Calculated properties

formula, space group, case, method, result, experimental value
La2MnCoSi2, "P-4m2, No. 115", "ε_[110] = +3.6%, uniaxial", PBEsol, a 4.130 Å; lattice parameter c 6.912 Å; crystallographic density D_x 6.313 g/cm3; average nearest-neighbor distance ⟨d_NN⟩ 2.561 Å; shortest Si–X distance (X in the first shell) 2.346 Å; longest Si–X distance (X = first-shell neighbor) 2.346 Å, -
SrFeO2, "P4/mmm, No. 123", ε_biax = +1.6% in the (001) plane, PBEsol, a 3.899 Å; lattice parameter c 3.430 Å; crystallographic density D_x 5.587 g/cm3; average nearest-neighbor distance ⟨d_NN⟩ 2.111 Å; shortest O–X distance (X in the first shell) 1.949 Å; longest O–X distance (X = first-shell neighbor) 1.949 Å, "unstrained SrFeO2 (P4/mmm): a = 3.991, c = 3.475 Å (295 K, synchrotron powder X-ray diffraction)"
Ta3NbS8, "Pmm2, No. 25", ε_biax = +1% in the (010) plane, PBE+D3(BJ), a 3.331 Å; lattice parameter b 11.61 Å; lattice parameter c 5.779 Å; crystallographic density D_x 6.628 g/cm3; average nearest-neighbor distance ⟨d_NN⟩ 2.470 Å; shortest Ta–X distance (X in the first shell) 2.459 Å, -
CoNiGeSi, P21, +1% biaxial strain in the (001) plane, PBEsol, a 4.550 Å; lattice parameter b 4.571 Å; lattice parameter c 4.473 Å; crystallographic density D_x 7.796 g/cm3; average nearest-neighbor distance ⟨d_NN⟩ 2.344 Å; shortest Co–X distance (X in the first shell) 2.307 Å, -
LaYO3, "P-3m1, No. 164", -, PBE, a 3.810 Å; lattice parameter c 12.09 Å; crystallographic density D_x 6.030 g/cm3; average nearest-neighbor distance ⟨d_NN⟩ 2.359 Å, -
SbAlO3, "P4mm, No. 99", 1 GPa, rev-vdW-DF2, a 3.587 Å; lattice parameter c 4.443 Å; crystallographic density D_x 5.715 g/cm3; average nearest-neighbor distance ⟨d_NN⟩ 1.909 Å; shortest O–X distance (X in the first shell) 1.766 Å; longest O–X distance (X = first-shell neighbor) 1.881 Å, -
EuCdZnP2, "P3m1, No. 156", ε_biax = +3% in the (11-20) plane, PBEsol, a 4.234 Å; lattice parameter c 7.057 Å; crystallographic density D_x 6.088 g/cm3; average nearest-neighbor distance ⟨d_NN⟩ 2.607 Å; shortest Zn–X distance (X in the first shell) 2.481 Å; longest Zn–X distance (X = first-shell neighbor) 2.823 Å, -
Hf2TiVO8, "C2/m, No. 12", ε_biax = -1.6% in the (001) plane, PBEsol, a 9.184 Å; lattice parameter b 6.072 Å; lattice parameter c 4.760 Å; crystallographic density D_x 7.303 g/cm3; average nearest-neighbor distance ⟨d_NN⟩ 1.954 Å; shortest O–X distance (X in the first shell) 1.912 Å, -